Computed values

According to r²SCAN+U+rVV10, CrVTeBr3 [Pm] has a cell volume per atom of 27 Å3/atom.

At the r2SCAN meta-GGA level, ScNbGe [I4/mmm] shows a magnetic moment per atom of 0.0 μB/atom.

According to HSE06+D3, Bi2O2IBr [P4/nmm] has a magnetic moment per atom of 0.0 μB/atom.

At the PBEsol+DMFT at 600 K, paramagnetic level, Cr3IrO7F [Amm2] (double counting: following, kelvin: 600) shows an energy gap from paramagnetic DMFT of 0.0 eV, a largest persistent on-site moment along one axis in the paramagnetic DMFT solution of 2.7 μB and a largest instantaneous local magnetic moment along one axis from DMFT of 2.94 μB.

According to r2SCAN meta-GGA, Ti2TaNb [Cmmm] has a formation enthalpy of 0.1 eV per atom.

At the HSEsol level, half-Heusler LiZnAs [F-43m] shows a formation enthalpy of -0.6 eV per atom.

At the r²SCAN+rVV10 level, BaPbBr4 [P2/c] shows a density of 5.07 g/cm3, an E_hull (compound itself excluded from the hull) of 37 meV/atom and an E_coh per atom of 3.65 eV per atom.

At the GGA-PBE level, scheelite-type SrZnF4 shows a cell volume per atom of 15 Å3/atom. Experiment gives it a volume of 14.42 Å³/atom (diffraction).

At the r2SCAN meta-GGA level, Sr3SnRuO7 [I4mm] shows a density of 6.03 g/cm3, an E_hull (compound itself excluded from the hull) of 32 meV/atom, an E_coh per atom of 5.28 eV per atom and a density of states at the Fermi level of 0.18 per eV per atom.

According to r2SCAN meta-GGA, RbP3O8 [P1] has a cell volume per atom of 19 Å3/atom.

According to r²SCAN+U, Ba4Fe3O8 [I4/mmm] has a formation enthalpy of -2.4 eV per atom.

According to r²SCAN+D4, S18Cl2 [C2] has a magnetic moment per atom of 0.0 μB/atom.

At the r2SCAN meta-GGA level, NbSeBr3 [P2/c] shows a magnetic moment per atom of 0.0 μB/atom.

At the HSE06 hybrid DFT level, AlNbSe4Br4 [P-1] shows a theoretical electronic band gap of 0.3 eV.

According to r2SCAN meta-GGA, Sr4Fe4O11 [Pmmm] (remark: the magnetic order is undecided) has a maximum on-site magnetic moment of 3.33 μB, a magnetic polarization J of 0.38 T, an unsigned degree of spin polarisation at E_F of 9 % and an energy by which FM order is favored over the best competing order of -1.7 meV per magnetic atom. In experiments on Sr4Fe4O11 (orthorhombic oxygen-vacancy-ordered perovskite, Cmmm), the ordered moment is 3.55 μB (powder, for Fe, neutron diffraction).

At the r2SCAN meta-GGA level, Mn3Fe3Ta2O12 [P1] shows a theoretical smallest direct gap of 0.29 eV.